Simulation summary

- RhMoAl2 (P4/mmm): LAK (remark: doubtful: it includes the strain energy of another functional's geometry) formation energy per atom -0.53 eV per atom
- VCu2Ge (P4/mmm): SevenNet-l3i5 (machine-learned potential) bulk modulus 156 GPa
- rock salt CdO, uniaxially strained by +0.8% along [110]: PET-OMat-S (machine-learned potential) cell volume per atom 13.7 Å³/atom; vs measured: unstrained CdO (Fm-3m): volume = 12.95 Å³/atom (diffraction)
- Mo1 S1 Se1 (No. 186), uniaxially strained by +1.6% along [1-100]: PBE+D3(BJ) (remark: doubtful) electron effective mass m* 0.58 m_e
- A15 Nb3Rh, +1.6% isotropic strain within the (001) plane: LDA (VWN) DOS near EF (about ±0.2 eV) 0.800 states/eV per atom
- Cl4 Cu1 Fe1, 2D sheet, -0.5% in-plane biaxial strain: PBEsol average nearest-neighbour interatomic distance 2.372 Å, thickness d from the bottommost to the topmost atom 2.881 Å, shortest bond length from Fe to its first coordination sphere 2.392 Å, first-shell Fe bond distance (max.) 2.427 Å
- Bi4 Ge1 Te7 (No. 164): PBE0@PBE calculated VBM–CBM gap 1.15 eV; vs measured: band gap = 0.22 eV (0 K)
- HfVS4 (P-6m2): PBE+D3(BJ) a 3.341 Å, c lattice constant 11.75 Å, mass per unit volume 5.229 g/cc, average nearest-neighbour interatomic distance 2.456 Å, shortest bond length from V to its first coordination sphere 2.402 Å, first-shell V bond distance (max.) 2.402 Å
- InGaN2 (R3m), at 1 GPa: PET-OMat-S (machine-learned potential) cell volume per atom 13.8 Å³/atom
- Ge1 S1 Sb2 Te3, 2D sheet, -3% in-plane uniaxial strain perpendicular to the shortest lattice vector: HSE03 calculated VBM–CBM gap 0.48 eV
- Ga2 In1 O6 Sc1 (No. 146), +0.8% isotropic strain within the (0001) plane: SevenNet-l3i5 (machine-learned potential) E_strain 1.560 meV atom⁻¹, average in-plane stress (σxx + σyy)/2 (tensile > 0) 2.743 GPa
- HfNbAlC (P-3m1), +3% uniaxial strain along [0001], other dimensions held: PET-MAD-S 1.6 (machine-learned potential) E_strain 9.336 meV atom⁻¹, uniaxial tensile stress (negative in compression) 6.026 GPa